Calculations on CsCdBi [P213] with PBE yield a volumetric mass density of 5.61 g/cm3, an energy relative to the most stable decomposition products of 14 meV atom⁻¹ and a cohesion energy of 1.64 eV atom⁻¹.
With r2SCAN, we obtain for CIY<sub>2</sub> [P6<sub>3</sub>/mmc] a heat of formation of -0.94 eV atom⁻¹.
Calculations on CsAuS2 [P4/mbm] with r2SCAN yield a volumetric mass density of 5.54 g/cm3 and a cohesion energy of 3.22 eV atom⁻¹.
Calculations on Cl<sub>2</sub>K<sub>3</sub>RbS<sub>3</sub> [Pmn2<sub>1</sub>] with r2SCAN+rVV10 yield a volumetric mass density of 2.35 g/cm3, an energy relative to the most stable decomposition products of 65 meV atom⁻¹ and a cohesion energy of 3.21 eV atom⁻¹.
With r2SCAN, we obtain for lithium hydride (LiH) [Fm-3m] a magnetic moment of 0.00 μ_B/atom.
Calculations on AlTcTh [Imm2] with r2SCAN+rVV10 yield a heat of formation of -0.38 eV atom⁻¹.
Calculations on CsO<sub>6</sub>TeV [Ima2] with HSE06 yield a high-frequency dielectric constant ε<sub>∞</sub> of 4.06, a frequency of the lowest Γ-point optical mode of 52 cm⁻¹, a max. Gamma-point phonon frequency (incl. LO/TO splitting) of 1062 cm⁻¹, a largest principal Born effective charge of V of 7.55 e and a maximum refractive index n over all polarization directions of 2.07.
With r2SCAN, we obtain for Ba<sub>2</sub>CaGa [Cmcm] a volumetric mass density of 3.64 g/cm3 and a cohesion energy of 2.48 eV atom⁻¹.
Calculations on BiCdClO<sub>2</sub> [P2<sub>1</sub>/m] with r2SCAN+D4 yield a volumetric mass density of 6.91 g/cm3 and an energy relative to the most stable decomposition products of -17 meV atom⁻¹.
Calculations on CdNbO<sub>3</sub> [I4<sub>1</sub>22] with r2SCAN yield a volume per atom of 15.2 Å³/atom.
Calculations on CeIrSi2 [Cmcm] with r2SCAN yield a volume per atom of 18.6 Å³/atom.
Calculations on P<sub>2</sub>S<sub>6</sub>Sn [C2] with r2SCAN+rVV10 yield a heat of formation of -0.37 eV atom⁻¹.
Calculations on InRh<sub>2</sub>Sc [Fm-3m] with r2SCAN yield a magnetic moment of 0.00 μ_B/atom.
With r2SCAN, we obtain for BF<sub>5</sub>In<sub>2</sub> [P-1] a volumetric mass density of 3.92 g/cm3, an energy relative to the most stable decomposition products of 18 meV atom⁻¹ and a cohesion energy of 4.42 eV atom⁻¹.
Calculations on chalcopyrite zinc silicon phosphide [I-42d] with r2SCAN yield a heat of formation of -0.40 eV atom⁻¹. In the lab, it shows a formation enthalpy of -123.9 kJ/mol.
Calculations on LiCaIrH6 [R3m] with r2SCAN yield a magnetic moment of 0.00 μ_B/atom.
With r2SCAN, we obtain for AcSi<sub>2</sub>Tc<sub>4</sub> [Cmmm] a volumetric mass density of 8.96 g/cm3, an energy relative to the most stable decomposition products of -68 meV atom⁻¹, a cohesion energy of 5.90 eV atom⁻¹ and a DOS at the Fermi level of 0.73 per eV per atom.
With a learned potential, on a structure that the potential relaxed and DFT didn't, we obtain for NaCaNbS4 [Pnma] a volume after relaxation with a machine-learning interatomic potential instead of DFT of 25.85 Å³/atom, a formation energy from a machine-learning potential on its own relaxed structure without DFT relaxation of -1.459 eV atom⁻¹ and a MLIP energy above competing phases (MLIP-relaxed structure, no DFT relaxation) of 89 meV atom⁻¹.
Calculations on CaSnS2 [P4/mmm] with r2SCAN+rVV10 yield a volumetric mass density of 3.93 g/cm3, an energy relative to the most stable decomposition products of 48 meV atom⁻¹, a cohesion energy of 4.41 eV atom⁻¹ and a DOS at the Fermi level of 0.00 per eV per atom.
With r2SCAN+rVV10, we obtain for SrZnSi [P63/mmc] a magnetic moment of 0.00 μ_B/atom.
Calculations on GeSbTe [R-3m] with rev-vdW-DF2 yield a volume per atom of 30.2 Å³/atom.
Calculations on AgBr<sub>2</sub>Rb [Cmcm] with HSE06 yield a theoretical E<sub>g</sub> of 3.18 eV.
With r2SCAN, we obtain for Cu2IrO3 [C2/m] a heat of formation of -0.63 eV atom⁻¹.
Calculations on CoF<sub>6</sub>Sn [R-3] with r2SCAN+U yield a volume per atom of 13.4 Å³/atom. In the lab, it shows a volume of 13.65 Å³/atom (diffraction).
With rev-vdW-DF2, we obtain for Br<sub>4</sub>Ge<sub>2</sub>Te<sub>3</sub> [P-3m1] a magnetic moment of 0.00 μ_B/atom.
Calculations on cesium dichlorobromide (CsBrCl<sub>2</sub>) [R-3m] with r2SCAN+rVV10 yield a volume per atom of 31.8 Å³/atom.
Calculations on Ra2YSbO6 [Fm-3m] with r2SCAN yield a heat of formation of -2.88 eV atom⁻¹.
Calculations on LaSn<sub>3</sub>Ti [P6<sub>3</sub>/mmc] with r2SCAN yield a heat of formation of -0.59 eV atom⁻¹.
With PBEsol, we obtain for WSi [P213] a volume per atom of 14.2 Å³/atom.
With r2SCAN+rVV10, we obtain for Ca2CdSb2 [Cmc21] (remark: without LO-TO splitting) an ω<sub>max</sub>(Γ) of 235 cm⁻¹.
Calculations on Nb4WTe4 [I4/m] with r2SCAN yield a magnetic moment of 0.00 μ_B/atom.
With r2SCAN, we obtain for LiMg<sub>2</sub>N<sub>4</sub>Tc [Pna2<sub>1</sub>] a theoretical E<sub>g</sub> of 2.41 eV.